Simulation summary

PBE predicts that NbNiSi [P4₂/mmc, no. 131] (remark: without LO-TO splitting) has a maximum zone-center phonon frequency (no LO-TO splitting) of 314 cm-1.
MACE-MPA-0 (machine-learned potential) predicts that Li₂TaNbO₆ [Amm2, no. 38] (remark: without LO-TO splitting) has a maximum zone-center phonon frequency (no LO-TO splitting) of 821 cm-1.
PET-OMat-S+D3(BJ) (machine-learned potential) gives HfZrS3Se [Cm] (remark: without LO-TO splitting) a maximum zone-center phonon frequency (no LO-TO splitting) of 318 cm-1.
PET-OMAD-S (machine-learned potential) gives V₂TaMoC₄ [C2/m, no. 12] (remark: without LO-TO splitting) a maximum zone-center phonon frequency (no LO-TO splitting) of 722 cm-1.
MACE-MPA-0 (machine-learned potential) predicts that Mg₄Zn₃O₇ [C2/m, no. 12] (remark: without LO-TO splitting) has a maximum zone-center phonon frequency (no LO-TO splitting) of 537 cm-1.
PET-MAD-S 1.6 (machine-learned potential) gives InGa2Al2As5 [Cm] (remark: without LO-TO splitting) a maximum zone-center phonon frequency (no LO-TO splitting) of 359 cm-1.
PET-MAD-S 1.6 (machine-learned potential) predicts that AgCu2AuSn2 [I4mm] (remark: without LO-TO splitting) has a maximum zone-center phonon frequency (no LO-TO splitting) of 178 cm-1.
MACE-MPA-0 (machine-learned potential) gives MgCd₄STe₄ [Cm, no. 8] (remark: without LO-TO splitting) a maximum zone-center phonon frequency (no LO-TO splitting) of 247 cm-1.
PET-MAD-S 1.6 (machine-learned potential) gives ordered Ta₀.₅Nb₀.₅C [C2/m, no. 12] (remark: without LO-TO splitting) a maximum zone-center phonon frequency (no LO-TO splitting) of 616 cm-1.
PET-OMAD-S+D3(BJ) (machine-learned potential) predicts that Ga₂Al₃P₂As₃ [Imm2, no. 44] (remark: without LO-TO splitting) has a maximum zone-center phonon frequency (no LO-TO splitting) of 428 cm-1.
PET-OMAD-S (machine-learned potential) gives Cd₃Zn₂S₂Se₃ [Cm, no. 8] (remark: without LO-TO splitting) a maximum zone-center phonon frequency (no LO-TO splitting) of 310 cm-1.
PBEsol predicts that Si₃GeSn₂ [Imm2, no. 44] (remark: without LO-TO splitting) has a maximum zone-center phonon frequency (no LO-TO splitting) of 425 cm-1.
MACE-MPA-0+D3(BJ) (machine-learned potential) gives VAsO₅ [P-1, no. 2] (remark: doubtful: it relaxed to a cell whose proportions differ from the given one's by over 8%; without LO-TO splitting) a maximum zone-center phonon frequency (no LO-TO splitting) of 1080 cm-1.
PBE gives WMoSi4 [Cmmm] (remark: without LO-TO splitting) a maximum zone-center phonon frequency (no LO-TO splitting) of 431 cm-1.
PET-OMat-S (machine-learned potential) gives Ni2AsBi [P-6m2] (remark: without LO-TO splitting) a maximum zone-center phonon frequency (no LO-TO splitting) of 258 cm-1.
PET-OMAD-S+D3(BJ) (machine-learned potential) predicts that HfSn₂S₄Se₂ [Cm, no. 8] (remark: without LO-TO splitting) has a maximum zone-center phonon frequency (no LO-TO splitting) of 322 cm-1.
optB88-vdW predicts that BiSbSe₂Te [R3m, no. 160] (remark: without LO-TO splitting) has a maximum zone-center phonon frequency (no LO-TO splitting) of 172 cm-1. When it is measured, the highest zone-centre phonon is 186.6 cm⁻¹ (5 K, polarised Raman scattering).
LDA predicts that Mg3Sn [P63/mmc] (remark: without LO-TO splitting) has a maximum zone-center phonon frequency (no LO-TO splitting) of 258 cm-1.
SevenNet-l3i5 (machine-learned potential) gives ordered NiGe₀.₅Si₀.₅ [Pmc2₁, no. 26] (remark: without LO-TO splitting) a maximum zone-center phonon frequency (no LO-TO splitting) of 347 cm-1.
PET-OMAD-S (machine-learned potential) predicts that Pb4SnS3Te2 [I4mm] (remark: without LO-TO splitting) has a maximum zone-center phonon frequency (no LO-TO splitting) of 203 cm-1.
SevenNet-0 (machine-learned potential) predicts that HfNF [Pmn2₁, no. 31] (remark: without LO-TO splitting) has a maximum zone-center phonon frequency (no LO-TO splitting) of 812 cm-1.
PBE predicts that Ti6CN5 [Cmmm] (remark: without LO-TO splitting) has a maximum zone-center phonon frequency (no LO-TO splitting) of 628 cm-1.
PBE gives KYF₄ [R-3m, no. 166] (remark: without LO-TO splitting) a maximum zone-center phonon frequency (no LO-TO splitting) of 434 cm-1.
PET-OMat-S (machine-learned potential) predicts that MgGeN2 [R3m] (remark: without LO-TO splitting) has a maximum zone-center phonon frequency (no LO-TO splitting) of 784 cm-1.